Computed values

Task: estimate the SevenNet-0 (machine-learned potential) result for InNaS [#123].
Answer: formation energy per atom -0.5 eV/atom

Q: What does r²SCAN give for an atomically thin sheet of platinic oxide?
A: The calculated minimum direct energy gap is 2.513 eV.

Q: What does PBE give for PdNi7 [#47] (ε_biax = -0.75% in the (001) plane)?
A: The V/N is 11 Å3/atom.

Q: What does PBEsol give for ScInGa2O6 [#146]?
A: The average electron effective mass is 0.29 m0.

Q: What does PBEsol give for TiCrS2 [#164] (remark: doubtful: it includes the strain energy of another functional's geometry)?
A: The formation energy per atom is -1.0 eV/atom.

Q: What does r2SCAN+D3(BJ) give for CdHgZn2S4 [#156] (at 8 GPa)?
A: The average electron effective mass is 0.16 m0.

Q: What does PBEsol give for CuAl3 [#164]?
A: The V/N is 15 Å3/atom.

Q: What does PBE give for MgCdZn2O4 [#6]?
A: The minimum distance from Zn to its nearest neighbors is 1.997 Å and the d_max from Zn to its first coordination shell is 2.028 Å.

Q: What does r²SCAN give for ordered CdS0.1Se0.9 [#8] (under +1.5% shear between [010] and [100])?
A: The calculated minimum direct energy gap is 1.079 eV.

Q: What does PET-OMAD-S+D3(BJ) (machine-learned potential) give for ordered Mo0.75W0.25S2 [#44] (ε_biax = +0.5% in the (010) plane)?
A: The E_strain is 0.766 meV/atom and the ⟨σ∥⟩ (tension positive) is 1.495 GPa.

Task: estimate the PBEsol result for B7N6P [#119] (ε_biax = +1.5% in the (001) plane).
Answer: unit-cell parameter a 2.676 Å, lattice constant c 26.17 Å, crystal density 3.380 g/cc, mean distance to the closest neighbouring atom 1.617 Å, minimum distance from B to its nearest neighbors 1.594 Å and d_max from B to its first coordination shell 1.602 Å

Task: estimate the PBE result for yttrium orthoscandate [#167] (in the unit cell of YLuO3).
Answer: calculated band-gap energy 3.5 eV
In experiments on YScO3 (phase not stated), the band gap is 5.8 eV (film, co-sputtered on Ge).

Task: estimate the AM05 result for Hf3CN2 [#12] (C2/m configuration, 44% heteroatomic pairs).
Answer: N(E) within ~0.4 eV of EF 0.243 states/eV per atom

Task: estimate the GFN1-xTB (tight binding) result for Al2PAs [P-4m2] (+1% uniaxial strain along [110]).
Answer: V/N 22 Å3/atom

Q: What does GW (G0W0@PBE) give for hexagonal dilithium peroxide (under uniaxial strain of -0.5% in the [11-20] direction)?
A: The calculated band-gap energy is 5.3 eV.
In the lab, unstrained LiO (P63/mmc) shows an optical gap of 3.0 eV (powder, 295 K, UV/Vis diffuse reflectance).

Task: estimate the PET-OMat-S (machine-learned potential) result for ordered Sn0.5Si0.5 [#24].
Answer: V/N 28 Å3/atom

Task: estimate the r²SCAN result for rock-salt tantalum(IV) carbide [#225].
Answer: V/N 11 Å3/atom
As measured, it has a volume of 11.04 Å³/atom (diffraction).

Q: What does SevenNet-0+D3(BJ) (machine-learned potential) give for ordered Cd0.25Zn0.75O [#8] (P1 configuration, 46% heteroatomic pairs)?
A: The modulus of rigidity (Hill average) is 30.18 GPa, the E_VRH is 83.96 GPa, the Γ-point frequency of the computational cell's topmost phonon branch is 518.5 cm^-1, the energy relative to the Cm ordering is -8.761 meV/atom, the polycrystalline Poisson's ratio ν (Hill average) is 0.391 and the longitudinal wave speed cL in a polycrystal is 5.358 km s⁻¹.

Task: estimate the WC+SOC result for body-centered tetragonal elemental tin [#139] ([100] axis strained by -3.6%, remaining dimensions unchanged).
Answer: N(E) within ~0.2 eV of EF 0.541 states/eV per atom and average vF 14.94 10⁵ m/s

Task: estimate the MACE-MPA-0 (machine-learned potential) result for MnAuSb [#216] (in the unit cell of MnPtSb) (remark: without LO-TO splitting).
Answer: top zone-centre optical mode 148 cm^-1

Task: estimate the PBEsol result for half-Heusler LuAuSn (at 1 GPa) (remark: without LO-TO splitting).
Answer: top zone-centre optical mode 155 cm^-1

Q: What does PBEsol give for PbZn4S5 [#160]?
A: The crystal density is 4.861 g/cc, the mean distance to the closest neighbouring atom is 2.365 Å, the unit-cell parameter a is 3.831 Å, the lattice constant c is 50.72 Å and the average Pb-site bond length (4 nearest neighbors) is 2.796 Å.

Q: What does PET-OMat-S (machine-learned potential) give for Mn2NiZn [#123] (under uniaxial strain of +2% in the [100] direction)?
A: The E_strain is 0.607 meV/atom and the σ_uniaxial (tensile > 0) is 0.682 GPa.

Task: estimate the LDA result for TiReSe4 [P-6m2] (at 1 GPa).
Answer: N(E) within ~0.2 eV of EF 0.770 states/eV per atom and largest atomic spin magnetic moment 0.000 Bohr magnetons

Q: What does PBEsol give for ordered In0.5Ga0.5N [#115] (under uniaxial strain of -2% in the [100] direction)?
A: The calculated band-gap energy is 0.2 eV.
Experimentally, In0.5Ga0.5N (alloy, wurtzite, P63mc) has a band gap of 1.75 eV (film, 295 K, optical absorption).

Task: estimate the r²SCAN result for Cs2Nb2I3Br3 [#38].
Answer: average electron effective mass 1.44 m0

Q: What does PBE give for an atomically thin sheet of stannous iodide?
A: The unit-cell parameter a is 4.574 Å, the mean distance to the closest neighbouring atom is 3.222 Å and the geometric thickness (center to center of the outermost atoms) is 3.691 Å.

Q: What does GLLB-SC give for Cu3VSe2S2 [#35] (ε_biax = +2.4% in the (010) plane)?
A: The calculated minimum direct energy gap is 1.759 eV.

Task: estimate the r2SCAN+rVV10 result for NbReS2Se2 [#156].
Answer: N(E) within ~0.2 eV of EF 0.740 states/eV per atom

Q: What does r²SCAN give for wurtzite boron monophosphide?
A: The crystal density is 2.981 g/cc, the mean distance to the closest neighbouring atom is 1.957 Å, the unit-cell parameter a is 3.188 Å, the lattice constant c is 5.290 Å and the average P-site bond length (4 nearest neighbors) is 1.963 Å.
In the lab, BP (sphalerite, F-43m) shows a density of 2.9 g/cm³ (low-temperature form).

Task: estimate the PBEsol result for Sr2HfTiO6 [#123].
Answer: V/N 13 Å3/atom

Q: What does LDA+SOC give for hexagonal tungsten mononitride [#187]?
A: The N(E) within ~0.2 eV of EF is 0.548 states/eV per atom and the average vF is 6.386 10⁵ m/s.